WC predicts that the (110) surface of MoNi4 in I4/m (12.2 Å film) has a calculated bandgap energy of 0.00 eV. Experiment gives bulk MoNi4 (I4/m) a band gap of 0 eV (metallic, no gap).

HSE06@PBE predicts that the (010) surface of Li2PdO2 in Immm (7.6 Å film) has a calculated bandgap energy of 2.77 eV.

RPBE gives the (010) face of ordered NiGe0.5Si0.5 in #11 (3.4 Å thick film) a calculated bandgap energy of 0.00 eV.

DFT (LDA) predicts that ordered Sn0.75Si0.25 in #1 has a calculated bandgap energy of 0.00 eV.

DFT-PBE predicts that the (11-20) face of MnZnOS in #156 (3.6 Å thick film) has a calculated bandgap energy of 0.49 eV.

HSE06@PBE predicts that ordered Ga0.5Al0.5N in #166 has a calculated bandgap energy of 3.63 eV.

DFT (LDA) predicts that a sheet of ZrSnS4 in C2/m (3 layers) (remark: doubtful: the gap is so narrow that the bands may be crossed or inverted) has a calculated bandgap energy of 0.06 eV.

PBE+D3(BJ) predicts that WSSe in #164 has a calculated bandgap energy of 0.71 eV. As measured, WSSe (P3m1) has an optical gap of 1.9 eV (film, 1 layer, 0 K, photoluminescence).

HSE06@PBE predicts that a sheet of LiAuI4 in P21/c (1 layer) has a calculated bandgap energy of 1.53 eV.

PW91 predicts that the (001) surface of Pt2Mo-type VNi2 in Immm (7.5 Å film) has a calculated bandgap energy of 0.00 eV.

DFT-PBEsol gives the (010) face of ordered Hf0.5Ti1.5N in #38 (6.9 Å thick film) a calculated bandgap energy of 0.00 eV.

DFT-PBE predicts that the (11-20) face of Ga2AlP2As in #156 (3.9 Å thick film) has a calculated bandgap energy of 1.94 eV.

DFT-PBE gives the (10-10) face of wurtzite AlP (16.8 Å thick film) a calculated bandgap energy of 1.82 eV. Experimentally, bulk AlP (F-43m) has a band gap of 2.45 eV (300 K, indirect absorption edge).

DFT-HSE06 predicts that ordered InP0.5As0.5 in #160 has a calculated bandgap energy of 0.58 eV.

HSE06@PBE predicts that the (11-20) face of ordered Cd0.5Zn0.5S in #156 (7.9 Å thick film) has a calculated bandgap energy of 3.21 eV.

HSE06@PBE gives ordered Mg0.75Cd0.25H2 in #65 a calculated bandgap energy of 3.37 eV.